DFT results

| compound | system | theory | band gap by G0W0 from r2SCAN [eV] | least direct gap within one spin by G0W0 from r2SCAN [eV] | splitting of the conduction edge between the spins by G0W0 from r2SCAN [eV] | splitting of the valence edge between the spins by G0W0 from r2SCAN [eV] | lab value |
|---|---|---|---|---|---|---|---|
| tetragonal spinel iron chromite | start: r²SCAN | G₀W₀@r²SCAN | 1.53 | 1.53 | 0.03 | 2.22 | FeCr2O4 (Fddd): band gap = 2.5 eV (single crystal, 10 K, optical conductivity onset from reflectivity) |